DFT results

We ran r²SCAN's bands fitted to HSE06's (with spin-orbit coupling) on Ag3Ge5P6 in I-43m (temperature: 900, bands: hse06, carriers: electrons, doping: 19) and found that its electronic band gap used (HSE06 hybrid functional, spin-orbit effects included) is 0.90 eV.
When KBaYWO<sub>6</sub> in No. 131 is calculated with r²SCAN+rVV10, the volume per atom is 14.4 Å³/atom.
When LaLuV2O6 in Pmn21 is calculated with r²SCAN+U, the modulus of rigidity (G) is 85 GPa and the Young's modulus E is 222 GPa.
When ZnIn<sub>2</sub>SnP<sub>4</sub> in No. 121 is calculated with r2SCAN meta-GGA, the ρ is 4.62 g cm⁻³, the energy above the convex hull of competing phases is 7 meV per atom and the E<sub>coh</sub> per atom is 3.20 eV per atom.
We ran r2SCAN meta-GGA on Zr<sub>8</sub>ON<sub>7</sub> in No. 225 and found that its bulk modulus B<sub>0</sub> is 250 GPa.
When BaInGaS<sub>4</sub> in No. 82 (wavelength: 266, thickness: 1200, diameter: 40, bias: 3, gap: HSE06, bands: semilocal) is calculated with AMSET (on r²SCAN's bands), the μ<sub>e</sub> in the photodiode is 46.8 cm² V⁻¹ s⁻¹ and the μ<sub>p</sub> in the photodiode is 7.0 cm² V⁻¹ s⁻¹.
When ZnWN2 in R3m is calculated with HSE06 hybrid DFT, the electron Fermi-surface complexity factor calculated with the HSE06 hybrid functional is 3.7, the minimum eigenvalue of the electron effective mass tensor at the HSE06 level is 0.26 m0, the HSE06 conduction-band effective mass in the heavy-mass direction is 0.65 m0, the smallest HSE06 direct gap between the first and second conduction bands near the band edge is 2.27 eV, the assured HSE06 conduction-band complexity factor is 3.7 and the assured m*<sub>DOS</sub>,e (HSE06) is 1.03 m0.
When scheelite-type barium molybdate(VI) is calculated with r²SCAN+U, the relative weight of four-phonon processes in the scattering of heat-conducting phonons at 300 K (r2SCAN+U Boltzmann transport) is 11.5 %.
We ran GGA-PBEsol on TiSiAs in No. 129 and found that its bulk modulus B<sub>0</sub> is 139 GPa.
We ran GGA-PBEsol on Zr<sub>3</sub>C<sub>2</sub>Cl<sub>2</sub> in No. 164 and found that its net spin moment is 0.00 μB per atom.
We ran G₀W₀@r²SCAN on phosphoryl nitride (PON) in No. 29 and found that its computed minimum direct band gap (G0W0+SOC) is 7.41 eV and its computed difference between the direct and fundamental band gaps (G0W0+SOC) is 0.05 eV.
When CaIr<sub>4</sub>B<sub>4</sub> in No. 86 is calculated with GGA-PBEsol, the bulk modulus B<sub>0</sub> is 242 GPa.
When Tl<sub>3</sub>Au<sub>5</sub>S<sub>4</sub> in No. 166 is calculated with r2SCAN meta-GGA, the bulk modulus B<sub>0</sub> is 33 GPa.
When MgPtO<sub>3</sub> in No. 14 is calculated with r2SCAN meta-GGA, the volume per atom is 10.3 Å³/atom.
When orthorhombic BIT in No. 41 is calculated with HSE06 hybrid DFT, the computed smallest direct band-gap energy E<sub>g</sub>,dir is 4.10 eV, the computed fundamental gap including spin–orbit effects is 3.51 eV, the ρ is 7.90 g cm⁻³ and the energy above the convex hull of competing phases is 2 meV per atom. Measurements on it find a band gap of 3.33 eV (orthorhombic layered perovskite (Aurivillius), powder, UV-vis diffuse reflectance spectroscopy) and a density of 7.85 g/cm³ (orthorhombic).
We ran r²SCAN+rVV10 on K<sub>2</sub>HfTe<sub>2</sub>Cl in No. 164 and found that its ΔE<sub>f</sub> is -1.45 eV per atom.
When AgInAl4Te8 in C2 is calculated with r²SCAN's bands fitted to HSE06's (with spin-orbit coupling), the electronic band gap used (HSE06 hybrid functional, spin-orbit effects included) is 1.06 eV.
When Li<sub>4</sub>Al<sub>3</sub>Ge<sub>3</sub>Nb<sub>5</sub>O<sub>25</sub> in No. 1 is calculated with r2SCAN meta-GGA, the static dielectric constant is 22.5.
We ran r2SCAN meta-GGA on the ordered Hf<sub>1.5</sub>Ti<sub>0.5</sub>Ni (111) surface in No. 227 (no spin) and found that its γ<sub>surf</sub> is 2.15 J/m2.
We ran HSE06 hybrid DFT on La<sub>2</sub>Si<sub>2</sub>As<sub>2</sub>P<sub>3</sub>H in No. 4 and found that its computed smallest direct band-gap energy E<sub>g</sub>,dir is 0.84 eV.
When TaBO4 in I41/amd (temperature: 300) is calculated with r2SCAN meta-GGA, the lattice contribution to the thermal conductivity at 300 K, maximized over direction (Boltzmann equation, r2SCAN functional) is 51.78 W/m·K, the r2SCAN-BTE orientationally averaged lattice thermal conductivity at 300 K in the isotopically pure limit is 46.10 W/m·K, the proportion of heat-carrying phonon scattering due to four-phonon interactions in an r2SCAN BTE calculation at 300 K is 3.0 %, the MFP below which phonons contribute 50% of κ<sub>lat</sub> at 300 K (r²SCAN, BTE) is 188.3 nm, the lattice thermal conductivity along the a axis at 300 K from the Boltzmann transport equation with r2SCAN is 43.02 W/m·K and the b-axis κ<sub>l</sub> at T = 300 K obtained by solving the BTE with the r²SCAN functional is 43.02 W/m·K.
We ran r²SCAN+rVV10 on Zn<sub>4</sub>SbAsI<sub>2</sub> in No. 121 and found that its net spin moment is 0.00 μB per atom.
We ran HSE06 hybrid DFT on Ca<sub>4</sub>SbBr<sub>5</sub> in No. 141 and found that its computed smallest direct band-gap energy E<sub>g</sub>,dir is 2.75 eV.
When TlLa<sub>2</sub>TaMo<sub>2</sub>O<sub>12</sub> in No. 2 is calculated with r2SCAN meta-GGA, the volume per atom is 15.0 Å³/atom.
When LaAlTeO6 in P-6c2 (temperature: 300) is calculated with Boltzmann equation in PET-MAD, on a structure that the potential relaxed and DFT didn't, the fractional contribution of the wave-like channel to κ<sub>ph</sub> at T = 300 K from the BTE using a machine-learning potential (MLP) is 2.29 %, the 4ph share of the total scattering rate of heat-carrying phonons at 300 K (phonon BTE with an ML potential) is 2.8 %, the cutoff MFP giving half of the total lattice thermal conductivity at 300 K by the BTE with a machine-learned force field is 35.9 nm, the κ<sub>lat</sub> (a axis, 300 K, MLIP-BTE) is 9.78 W/m·K, the lattice thermal conductivity along the b axis at 300 K from the Boltzmann transport equation with a machine-learning potential is 9.78 W/m·K and the phonon thermal conductivity along the c axis at 300 K from the BTE with an ML potential is 9.31 W/m·K.
When Lu3AsSeS in Imm2 is calculated with r²SCAN+rVV10, the modulus of rigidity (G) is 58 GPa and the Young's modulus E is 145 GPa.
We ran r2SCAN meta-GGA on LaMg<sub>2</sub>N<sub>2</sub> in No. 164 and found that its net spin moment is 0.00 μB per atom.
We ran r2SCAN meta-GGA on La8Sn4O3 in P4mm and found that its volume per atom is 28.4 Å³/atom.
We ran r2SCAN meta-GGA on stannite copper cadmium germanium selenide and found that its bulk modulus B<sub>0</sub> is 64 GPa.
When LiY2AlB8 in Amm2 is calculated with r2SCAN meta-GGA, the ρ is 4.08 g cm⁻³, the E<sub>coh</sub> per atom is 5.78 eV per atom and the DOS at E<sub>F</sub> is 0.154 per eV per atom.
When the ordered Hg<sub>0.75</sub>Cd<sub>0.25</sub>Te (110) surface in No. 215 is calculated with r²SCAN+rVV10, the γ<sub>surf</sub> is 0.29 J/m2.
We ran r²SCAN+rVV10 on the (10-1) surface of strontium nickelate (SrNiO<sub>3</sub>) in No. 15 (no spin) and found that its γ<sub>surf</sub> is 1.15 J/m2.